## alpha-MoSi2 [I4/mmm]
r2SCAN results
E$_{form}$: -0.47 eV atom⁻¹
experiment: formation enthalpy = -137 kJ/mol (give or take 0.016, at 298 K, by combustion calorimetry)

## A15 Nb$_3$Al [Pm$\bar{3}$n]
SCAN results
E$_{form}$: -0.22 eV atom⁻¹
experiment: formation enthalpy = -77 kJ/mol, or -0.2 eV/atom (powder, 298 K, Knudsen effusion vapour pressure)

## orthorhombic AgNbO$_3$ [Pbcm]
r2SCAN+rVV10 results
E$_{form}$: -2.12 eV atom⁻¹

## K2S [Fm-3m]
r2SCAN+D3 results
E$_{form}$: -1.30 eV atom⁻¹
experiment: formation enthalpy = -379 kJ/mol (298 K, thermochemical tables)

## wolframite-type MnMoO$_4$
HSE06 results
E$_{form}$: -2.00 eV atom⁻¹
experiment: MnMoO4 (C2/m): formation enthalpy = -284.8 kcal/mol (298 K, solution calorimetry)

## LiH [Fm-3m]
LAK results
E$_{form}$: -0.47 eV atom⁻¹
experiment: formation enthalpy = -21.67 kcal/mol, or -0.4699 eV/atom (NaCl type)

## LaIr$_3$ [R$\bar{3}$m]
vdW-DF3-opt2 results
E$_{form}$: -0.53 eV atom⁻¹

## YAuGe [P6$_3$mc]
revTPSS results
E$_{form}$: -0.89 eV atom⁻¹

## wulfenite (PbMoO4) [I41/a]
PBE results
E$_{form}$: -1.84 eV atom⁻¹
experiment: formation enthalpy = -1051.9 kJ/mol (wulfenite, 298.15 K)

## BiSeI [Pnma]
LDA results
E$_{form}$: -0.41 eV atom⁻¹
experiment: formation enthalpy = -103 kJ/mol (at 298 K, by electromotive force measurements)

## Sr-åkermanite (Sr$_2$MgSi$_2$O$_7$)
r2SCAN+D3 results
E$_{form}$: -3.29 eV atom⁻¹
experiment: formation enthalpy = -921.74 kcal/mol (298 K)

## fluorite-type LuH$_2$ [Fm$\bar{3}$m]
optB86b-vdW results
E$_{form}$: -0.71 eV atom⁻¹
experiment: formation enthalpy = -208 kJ/mol, or -0.719 eV/atom

## xenotime YPO$_4$
MS2 results
E$_{form}$: -3.14 eV atom⁻¹

## gamma-LiAlO$_2$
rVV10 results
E$_{form}$: -2.92 eV atom⁻¹
experiment: formation enthalpy = -1188.7 kJ/mol (γ, 298.15 K, solution calorimetry)

## MgCu2-type CaAl$_2$
MS2 results
E$_{form}$: -0.32 eV atom⁻¹
experiment: formation enthalpy = -100 kJ/mol

## ferroelectric NaNO$_2$
revTPSS results
E$_{form}$: -0.85 eV atom⁻¹
experiment: formation enthalpy = -358.7 kJ/mol (298 K)

## SbSBr [Pnma]
r2SCAN+D4 results
E$_{form}$: -0.51 eV atom⁻¹

## YGa$_2$ [P6/mmm]
r2SCAN0 results
E$_{form}$: -0.81 eV atom⁻¹
experiment: formation enthalpy = -204 kJ/mol (give or take 0.024, by direct synthesis calorimetry)

## HfAu$_2$ [I4/mmm]
LDA results
E$_{form}$: -0.64 eV atom⁻¹

## BaV$_6$O$_{11}$ [P6$_3$/mmc]
LAK results
E$_{form}$: -2.83 eV atom⁻¹

## NiCO3 [R-3c]
r2SCAN+D4 results
E$_{form}$: -1.44 eV atom⁻¹
experiment: formation enthalpy = -694.5 kJ/mol, or -1.44 eV/atom (298.15 K)

## ε-FeSi [P213]
vdW-DF3-opt2 results
E$_{form}$: -0.53 eV atom⁻¹
experiment: formation enthalpy = -19.2 kcal/mol (FeSi type)

## celestine (SrSO$_4$) [Pnma]
vdW-DF2 results
E$_{form}$: -2.29 eV atom⁻¹
experiment: formation enthalpy = -1453.2 kJ/mol (celestite, 298 K)

## BiMnO$_3$ [C2/c]
r2SCAN+D3 results
E$_{form}$: -1.72 eV atom⁻¹